Simulation summary

Compound; Symmetry; Theory; Remark; Formation energy [eV/atom]; experiment
NbMoSi3C5; P3m1, trigonal; vdW-DF-C09; doubtful: it includes the strain energy of another functional's geometry; 0.05; -
CdSnGePAs; P1, triclinic; DFT (LDA); -; 0.00; -
Sr2HfSnS6; P4mm, tetragonal; DFT-PBEsol; -; -1.34; -
HfWO4; P-42_1m, tetragonal; DFT-PBEsol; -; -2.60; -
SrTiV2O8; C2/m, monoclinic; DFT (LDA); doubtful: it includes the strain energy of another functional's geometry; -3.04; -
BeAg2PbS4; I-42m, tetragonal; vdW-DF3-opt2; -; -0.40; -
LaVSe4; I4_1/a, tetragonal; WC; -; -1.00; -
LaZr; Pm-3m, cubic; RPA@r²SCAN; -; 0.31; -
Li2WF6; P-31c; DFT-PBEsol; -; -2.52; -
TaIrCuIn; F-43m, cubic; vdW-DF-C09; -; -0.17; -
Sn3Hg3S2Te4; Pm, monoclinic; MS-PBEl; doubtful: it includes the strain energy of another functional's geometry; -0.14; -
Ag12AuIn3; P4/mmm, tetragonal; DFT (LDA); doubtful: it includes the strain energy of another functional's geometry; -0.03; -
Pd3Ni3Ag2AuSn6; R3, rhombohedral; DFT-PBEsol; -; -0.31; -
MoPtTe4; P-6m2, hexagonal; DFT (LDA); doubtful: it includes the strain energy of another functional's geometry; -0.15; -
Cs4CdAs2; R-3m, rhombohedral; PET-OMAD-S+D3(BJ) (machine-learned potential); -; -0.41; -
Ir2TiCuAl2; P4mm, tetragonal; DFT-PBEsol; -; -0.43; -
CsNa2As; R-3m, rhombohedral; AM05; -; -0.38; -
Sr3ZnTaNbO9; P3m1; DFT-PBEsol; -; -2.88; -
Fe4IrGa5; P4/mmm, tetragonal; DFT (LDA); -; -0.23; -
Pt2NiAgAl6; P3m1, trigonal; vdW-DF2; doubtful: it includes the strain energy of another functional's geometry; -0.59; -
Sr2Y2CuAgO8; Amm2, orthorhombic; MACE-MPA-0 (machine-learned potential); -; -2.18; -
Cu3BiTe4; I-42m, tetragonal; DFT (r2SCAN); -; -0.10; -
YRu2Zn3; P6/mmm, hexagonal; rev-vdW-DF2; doubtful: it includes the strain energy of another functional's geometry; -0.19; -
Cu6InSn; P-6m2, hexagonal; DFT (LDA); doubtful: it includes the strain energy of another functional's geometry; -0.01; -
Cd2SSe; P4/mmm, tetragonal; rSCAN; -; -0.65; -
Pt6Al8Si; R-3; PBEsol+SOC; -; -0.91; -
NbZr2C2; Immm, orthorhombic; AM05; doubtful: it includes the strain energy of another functional's geometry; -0.66; -
ScPt6Zn; P4/mmm, tetragonal; SevenNet-l3i5 (machine-learned potential); -; -0.71; -
GeC; P3m1, trigonal; MS-PBEl; doubtful: it includes the strain energy of another functional's geometry; 0.35; -
Ga4N2PSb; Amm2, orthorhombic; PET-MAD-S 1.6 (machine-learned potential); -; -0.09; -
Ca2Nb2O7; C2/m; SCAN; doubtful: it includes the strain energy of another functional's geometry; -3.25; Ca2Nb2O7 (P21): formation enthalpy = -3346 kJ/mol (298.15 K)
La2NiO4; I4/mmm; DFT (LDA); doubtful: it includes the strain energy of another functional's geometry; -2.98; -